DFT results

Q: What does PBEsol give for AlIn2P2As in P3m1?
A: The formation energy is -0.3 eV per atom.

Task: estimate the PBE result for NiCo2Ge6 in P-3m1.
Answer: formation energy -0.2 eV per atom

Task: estimate the PET-OMat-S (machine-learned potential) result for AgCoGdB2 in I-4m2.
Answer: formation energy 0.0 eV per atom

Q: What does PBE+U give for Ni2SO6 in P42/mnm?
A: The formation energy is -1.0 eV per atom.

Task: estimate the PET-MAD-S 1.6 (machine-learned potential) result for NbYSe2Te2 in P-6m2 (remark: doubtful: it includes the strain energy of another functional's geometry).
Answer: formation energy -1.0 eV per atom

Task: estimate the PBE result for IrZnSr3O6 in R-3c (remark: doubtful: it includes the strain energy of another functional's geometry).
Answer: formation energy -2.2 eV per atom

Task: estimate the MACE-MPA-0 (machine-learned potential) result for nickel monosilicide in P63/mmc (initialized in the wurtzite phase).
Answer: formation energy -0.1 eV per atom
In the lab, NiSi (Pnma) shows a formation enthalpy of -86.3 kJ/mol, or -0.447 eV/atom.

Task: estimate the PBEsol result for Au2Li in P6/mmm.
Answer: formation energy -0.3 eV per atom

Q: What does PBEsol give for Zn2Hg2S3Se in P3m1?
A: The formation energy is -0.4 eV per atom.

Task: estimate the rVV10 result for Mo2NbSn2S10 in P-3m1.
Answer: formation energy -0.6 eV per atom

Q: What does PBEsol give for Pt2LaSi in R-3m?
A: The formation energy is -1.0 eV per atom.

Task: estimate the PBEsol result for Zr3HfO8 in C222 (remark: doubtful: it includes the strain energy of another functional's geometry).
Answer: formation energy -3.5 eV per atom

Task: estimate the PBE result for SnZrPb2O6 in P4/mmm (remark: doubtful: it includes the strain energy of another functional's geometry).
Answer: formation energy -1.8 eV per atom

Task: estimate the SCAN result for MgAlInO4 in R3m (remark: doubtful: it includes the strain energy of another functional's geometry).
Answer: formation energy -2.7 eV per atom

Task: estimate the MACE-MPA-0+D3(BJ) (machine-learned potential) result for zinc thiogallate in R3m.
Answer: formation energy -0.7 eV per atom

Task: estimate the PBEsol+D3(BJ) result for perovskite strontium stannate in Pnma.
Answer: formation energy -2.5 eV per atom

Task: estimate the PBE+D3(BJ) result for VW3S8 in Pmm2.
Answer: formation energy -1.0 eV per atom

Q: What does PBE give for magnesium metagermanate in C2/m (remark: doubtful: it includes the strain energy of another functional's geometry)?
A: The formation energy is -2.1 eV per atom.
Measurements on MgGeO3 (phase not stated) find a formation enthalpy of -1208.3 kJ/mol (298 K).

Q: What does PBEsol give for Hf2ZrBa3O9 in P4/mmm?
A: The formation energy is -3.5 eV per atom.

Q: What does rSCAN give for Pb2BiTaO6 in Amm2?
A: The formation energy is -1.9 eV per atom.

Q: What does r2SCAN give for AlBN2 in C2/m (remark: doubtful: it includes the strain energy of another functional's geometry)?
A: The formation energy is -0.9 eV per atom.

Q: What does SevenNet-0 (machine-learned potential) give for Pb2Cs2Br3I3 in Pmmm?
A: The formation energy is -1.3 eV per atom.

Task: estimate the PBEsol result for InAl5N4As2 in Cm.
Answer: formation energy -0.6 eV per atom

Q: What does r2SCAN give for TaSbO5 in I4mm?
A: The formation energy is -2.1 eV per atom.

Q: What does PBEsol give for Ag3AsSe3 in R3c?
A: The formation energy is 0.0 eV per atom.
When it is measured, the formation enthalpy is -0.1507 eV/atom (powder, 298 K, EMF with solid electrolyte).

Q: What does MACE-MPA-0 (machine-learned potential) give for Mn2PCl in P-6m2?
A: The formation energy is -0.4 eV per atom.

Q: What does PBEsol give for Ir4GeSi3 in Pm?
A: The formation energy is -0.6 eV per atom.

Q: What does r2SCAN give for TiSiC2 in P63mc (remark: doubtful: it includes the strain energy of another functional's geometry)?
A: The formation energy is -0.2 eV per atom.

Q: What does PET-MAD-S 1.6 (machine-learned potential) give for PbAg2GeS4 in Ama2?
A: The formation energy is -0.3 eV per atom.
Measurements on PbAg2GeS4 (phase not stated) find a formation enthalpy of -303.6 kJ/mol, or -0.3933 eV/atom (298 K, saturated solid solution based on the compound, extrapolated from 240-290 C, EMF).

Task: estimate the PBEsol result for Mn2Au in Cmcm.
Answer: formation energy 0.2 eV per atom

Task: estimate the PBEsol result for B2 PtSc in Pm-3m.
Answer: formation energy -1.2 eV per atom
In the lab, it shows a formation enthalpy of -209.6 kJ/mol.

Q: What does rSCAN give for Nb5P6 in P63/mcm (remark: doubtful: it includes the strain energy of another functional's geometry)?
A: The formation energy is -0.8 eV per atom.